Calculated properties

compound	space group	case	theory	result	lab value
AsMn2	P-43m	-	r²SCAN	V/N 16.1 A^3/atom	AsMn2 (P4/nmm): volume 14.86 Å³/atom (diffraction)
Co3Ga2 (110)	P4/mmm	-	BEEF-vdW, on RPBE's structures	energy of adsorption E_ad of oxygen at the BEEF-vdW level -0.10 eV	-
GdPb11SbTe17 (1-10)	P1	-	r²SCAN+rVV10	surface energy per unit area 0.39 J/m²	-
MgRe2N4	Pnnm	-	r²SCAN+rVV10	V/N 10.6 A^3/atom	-
AlCu2GaTe4	I-4	hydrogen interstitial	r²SCAN+rVV10, against HSE06's band edges	donor ionization energy 1.05 eV; acceptor transition level relative to the valence band maximum 0.54 eV; energy separation between the deepest defect level and the nearest band edge 0.54 eV; ΔE_form(H_i, q = +1) at the VBM 1.48 eV	-
B15Cu16InS32	P-4	-	r²SCAN	E_f -0.44 eV per atom	-
Cu3Nb4O14	P2_1/c	-	r²SCAN	E_f -2.07 eV per atom	-
AlNbO3	P-62m	interstitial H	the study of a defect (r²SCAN, against HSE06's band edges)	mid-gap defect formation energy in the most favourable chemical-potential limit 1.97 eV	-